Calculated properties

When rhombohedral Co2O6PbTi (R3, rhombohedral) is calculated with CHGNet 0.3.0 (machine-learned potential), the volume is 12 Å3/atom.
We ran CHGNet 0.3.0 (machine-learned potential) on orthorhombic CoCrP (Pnma, orthorhombic) and found that its volume is 11 Å3/atom.
We ran r²SCAN on monoclinic Ag2O21Ta8 (C2/m, monoclinic) and found that its volume is 11 Å3/atom.
We ran MEAM (force field) on 2H-AlN (under biaxial strain of -0.8% in the (10-10) plane) and found that its volume is 10 Å3/atom. In experiments on unstrained AlN (P63mc), the volume is 10.43 Å³/atom (diffraction).
We ran PBEsol on tetragonal AgIn (P4/mmm, tetragonal) (under biaxial strain of -1% in the (100) plane) and found that its volume is 20 Å3/atom.
We ran GFN1-xTB (tight binding) on rock-salt PbTe (Fm-3m) and found that its volume is 30 Å3/atom. As measured, PbTe (Fm-3m) has a volume of 33.73 Å³/atom (diffraction).
We ran GFN1-xTB (tight binding) on trigonal ordered GaP0.5As0.5 (P3m1, trigonal) (under biaxial strain of +0.8% in the (0001) plane) and found that its volume is 23 Å3/atom.
When rocksalt NZr is calculated with PET-OMat-S (machine-learned potential), the volume is 12 Å3/atom. Measurements on it find a volume of 11.99 Å³/atom (diffraction).
We ran r²SCAN on Mn3Co3Pt2 (P4mm) (+1% biaxial strain in the (001) plane) (remark: not the ground state) and found that its volume is 14 Å3/atom.
We ran PET-OMat-S (machine-learned potential) on monoclinic C2N3Nb4V (Cm, monoclinic) (under biaxial strain of -2% in the (001) plane) and found that its volume is 11 Å3/atom.
We ran PBE on tetragonal Al3PSb2 (I-4m2, tetragonal) and found that its volume is 27 Å3/atom.
When CaCo2Zn9 (P6/mmm) is calculated with PBEsol, the volume is 15 Å3/atom.